Simulation summary

Compound & Space group & Case & Functional & Remark & Calculated lowest direct bandgap [eV] & experiment \\
\hline
tetragonal TiZrSr$_{2}$O$_{6}$ & P4mm, No. 99 & - & LDA+U & - & 2.709 & - \\
tetragonal TaYO$_{4}$ & P-4m2, No. 115 & P = 2 GPa & DFT (LDA) & - & 2.812 & TaYO4 (C2/c) at ambient pressure: band gap 5.0 eV (transmittance) \\
trigonal Zn$_{3}$MgO$_{4}$ & P3m1, No. 156 & +2.4% biaxial strain parallel to (11-20) & PBE0@PBE & - & 3.561 & Mg0.25Zn0.75O (alloy, wurtzite, P63mc): band gap 3.8 eV (film, 300 K, optical absorption) \\
monoclinic BiLiBr$_{4}$ & C2/m, No. 12 & - & GW (G0W0 from PBE) & - & 3.920 & - \\
2H-Si & - & uniaxial [1-100] strain of +2.4% & GW (G0W0 from PBE) & - & 1.302 & Si (Fd-3m): smallest direct gap 3.29 eV (at 300 K, by electroreflectance, on a single crystal) \\
orthorhombic HfWSi$_{2}$O$_{8}$ & Imm2, No. 44 & - & DFT-PBEsol & - & 0.230 & - \\
gamma-Si$_{3}$N$_{4}$ & Fd-3m, No. 227 & - & HSE06@PBE & - & 4.775 & band gap 4.85 eV (powder, soft X-ray emission and absorption) \\
HfSe$_{2}$ & - & freestanding sheet & DFT (LDA) & - & 1.302 & - \\
zincblende ZnO & - & - & PBEsol+D3(BJ) & - & 0.819 & band gap 3.27 eV (zinc blende) \\
alpha-quartz SiO$_{2}$ & - & +0.8% biaxial strain parallel to (0001) & PBE0@PBE & - & 8.567 & unstrained SiO2 (P42/mnm): optical gap 8.75 eV (single crystal, 290 K, optical absorption threshold) \\
hexagonal Zn$_{2}$ScSe$_{3}$F & P-6m2, No. 187 & P = 8 GPa & DFT-PBEsol & - & 1.241 & - \\
trigonal Sn$_{5}$Si$_{7}$ & P3m1, No. 156 & - & DFT-r2SCAN & doubtful: the gap is so narrow that the bands may be crossed or inverted & 0.593 & - \\
gamma-InSe & R3m, No. 160 & - & DFT-r2SCAN & - & 0.698 & smallest direct gap 1.35 eV (rhombohedral) \\
monoclinic Sn$_{4}$S$_{5}$Se$_{3}$ & Pm, No. 6 & Pm ordering, 33% unlike pairs & DFT (LDA) & - & 0.496 & SnS1.25Se0.75 (alloy, P-3m1): optical gap 1.71 eV (300 K, piezoreflectance) \\
hexagonal AlB$_{5}$N$_{6}$ & P-62m, No. 189 & ε = -4.5% along [1-100], all other strain components zero & HSE06@PBE & - & 5.343 & - \\
cubic BiAlSr$_{2}$O$_{6}$ & Fm-3m, No. 225 & P = 6 GPa & revPBE & - & 0.802 & - \\
GeBi2SeTe3 & - & sheet & PBE0@PBE & - & 1.378 & - \\
tetragonal AlYLa$_{2}$O$_{6}$ & P4/mmm, No. 123 & with the lattice vectors of La$_{2}$RuAlO$_{6}$ & DFT-PBEsol & - & 1.053 & - \\
ZrTe2 & - & sheet & HSE06@PBE & - & 1.270 & - \\
SiGe & P-6m2 & +1.6% biaxial strain in the (10-10) plane & r2SCAN+rVV10 & doubtful: the gap is so narrow that the bands may be crossed or inverted & 0.361 & - \\
trigonal ScGeBi$_{3}$Te$_{7}$ & P3m1, No. 156 & - & DFT (LDA) & - & 0.742 & - \\
CaBaTi2O6 & P4mm & - & DFT-HSE06 & - & 3.747 & - \\
rhombohedral B$_{5}$P$_{3}$As$_{2}$ & R3m, No. 160 & (0001) plane strained biaxially by +3%, remaining dimensions unchanged & PBE0 & - & 3.896 & - \\
monoclinic Al$_{4}$Te$_{2}$SeS & Pm, No. 6 & +1% biaxial strain parallel to (100) & DFT-PBE & - & 1.494 & - \\